Calculated properties

crystal & space group & case & functional & remark & result & observed \\
\hline
L12 Cu$_3$Pt & - & - & GGA-PBEsol & doubtful & density of states within about 0.4 eV of the Fermi energy 0.423 states/eV per atom & - \\
CNbTi(11$\bar{2}$0) surface & No. 156 & 6.1 Å thick layer & r²SCAN & - & density of states within about 0.2 eV of the Fermi energy 0.781 states/eV per atom & - \\
CSTl$_2$V & No. 187 & P$_\text{C}$, 1 in every 7 substituted & r²SCAN & - & density of states within about 0.4 eV of the Fermi energy 0.241 states/eV per atom; electron spin polarization in an energy window around E$_F$ 50.43 %; total spin magnetic moment of the cell 7.713 μ_B; highest spin moment of any atom 1.120 μ_B & - \\
9R-SZn(11$\bar{2}$0) surface & - & 5.6 Å thick layer & GGA-PBE & doubtful: it includes the strain energy of another functional's geometry & surface energy σ 0.41 J/m2 & - \\
CuPt-ordered Ga$_{0.5}$Al$_{0.5}$As(11$\bar{2}$0) surface & - & 4.0 Å thick layer & HSE06@PBE & - & calculated bandgap energy 2.38 eV & - \\
GeP$_6$Si$_2$Zn$_3$ & No. 157 & - & r²SCAN & - & mean atomic volume 19.4 Å3/atom & - \\
SiTi(010) surface & No. 65 & 12.6 Å thick layer & r2SCAN+rVV10 & - & WF 3.65 eV & - \\
O$_2$Ru & No. 136 & - & LAK & - & mean atomic volume 10.8 Å3/atom & volume 10.46 Å³/atom (diffraction) \\
AlLiS$_2$ & No. 156 & - & HSE06@PBE & - & calculated bandgap energy 2.63 eV & - \\
LaO(110) surface & No. 225 & 10.8 Å thick layer & SevenNet-l3i5 (machine-learned potential) & - & surface energy σ 0.82 J/m2 & - \\
AuSScSe & No. 156 & - & LDA & - & calculated bandgap energy 0.00 eV & - \\
AlGaN$_4$Sc$_2$ & No. 8 & - & r²SCAN & - & hole eff. mass (directional harmonic avg.) 0.446 m_e & - \\
Sn2GeSi & P3m1 & neutral Ge interstitial, 32-atom cell & LAK & - & calculated highest occupied to lowest unoccupied eigenvalue gap 0.000 eV & - \\
ordered W$_{0.5}$Mo$_{0.5}$(010) surface & No. 25 & 15.6 Å thick layer & GGA-PBEsol & - & calculated bandgap energy 0.00 eV & - \\
BiSb3Se3Te3 & Pm & - & HSE06@PBE & - & calculated largest eigenvalue gap in the neighborhood of the Fermi level 0.377 eV; calculated highest occupied to lowest unoccupied eigenvalue gap 0.377 eV & - \\
alpha-quartz GeO$_2$(0001) surface & No. 152 & 9.5 Å thick layer & GGA-PBEsol & - & CBM depth below vacuum 4.90 eV & - \\
ordered Sn$_{0.25}$Ge$_{0.125}$Si$_{0.625}$ & No. 8 & As$_\text{Si}$ (site 8 of 10), 1 in every 30 substituted & LDA & doubtful: it includes the strain energy of another functional's geometry & substitution energy E$_{sub}$ 0.21 eV & - \\
AlGa$_3$Sc$_2$Si$_4$Ta$_2$ & No. 5 & - & GGA-PBEsol & - & density of states within about 0.4 eV of the Fermi energy 0.645 states/eV per atom & - \\
C$_4$N$_2$Nb$_3$Ta$_3$ & No. 6 & - & GGA-PBE & - & density of states within about 0.4 eV of the Fermi energy 0.438 states/eV per atom & - \\
ordered TiGe$_{0.5}$Si$_{1.5}$ & No. 13 & Nb$_\text{Ti}$ (14-fold site), 8.33% Nb-doped & r²SCAN & - & density of states within about 0.4 eV of the Fermi energy 0.318 states/eV per atom & - \\
B1 LuS(110) surface & - & 5.6 Å thick layer & WC & - & WF 2.66 eV & - \\
Al$_4$AsP$_2$Sb(11$\bar{2}$0) surface & No. 160 & 8.1 Å thick layer & GGA-PBE & - & surface energy σ 0.61 J/m2 & - \\
InGaSeTe & R3m & sheet, 2 layers & HSE06@PBE & - & calculated bandgap energy 1.69 eV & - \\
baddeleyite (O$_2$Zr) & - & (001) slab, 10.6 Å thick layer & GGA-PBE & - & CBM depth below vacuum 3.18 eV & O2Zr (phase not stated): electron affinity 2.4 eV \\
CN$_5$Nb$_8$ & No. 21 & - & PET-OMAD-S (machine-learned potential) & - & S-wave velocity of the polycrystalline material 4.061 km/s; elastic-constant Debye temperature T$_D$ 591.8 K & - \\
LaSi & No. 63 & - & GGA-PBE & - & density of states within about 0.2 eV of the Fermi energy 0.753 states/eV per atom & - \\
As$_2$CdSn(11$\bar{2}$0) surface & No. 166 & 6.0 Å thick layer & LDA & - & density of states within about 0.2 eV of the Fermi energy 0.744 states/eV per atom & - \\
ordered Ga$_{1.5}$Al$_{0.5}$O$_3$ & No. 146 & neutral V$_\text{Ga}$ (site 1 of 3), supercell of 40 atoms & GGA-PBE & - & total spin magnetic moment of the cell 2.999 μ_B; highest spin moment of any atom 0.408 μ_B & - \\
monoclinic HNaO(110) surface & No. 11 & 9.4 Å thick layer & AM05 & - & ionization potential 4.13 eV & - \\
Pt5Rh3 & I4/mmm & neutral Rh vacancy (next to 10 Pt and 2 Rh), under -0.5% of biaxial strain in the (001) plane, 32-atom cell, Rh-rich & GGA-PBEsol & - & formation energy E$_f$ 1.03 eV & - \\
AlRhTh(10$\bar{1}$0) surface & No. 189 & 6.1 Å thick layer & r²SCAN & - & mean nearest-neighbour (NN) spacing 2.683 Å; slab thickness between the outermost nuclei 4.868 Å; minimum interatomic distance 2.549 Å & - \\
C$_4$CrTi$_2$W & No. 166 & - & LDA (VWN) & - & calculated bandgap energy 0.00 eV & - \\